formula & space group & theory & heat of formation [eV per atom] & lab value \\
\hline
rocksalt rubidium bromide & Fm$\bar{3}$m & optB86b-vdW & -1.82 & formation enthalpy = -389.2 kJ/mol, or -2.017 eV/atom (298 K, thermochemical table) \\
LBO (lithium triborate) & - & HSE06 & -2.52 & formation enthalpy = -1113.7 kcal/mol for Li2B6O10 (polycrystal, 298 K, solution calorimetry) \\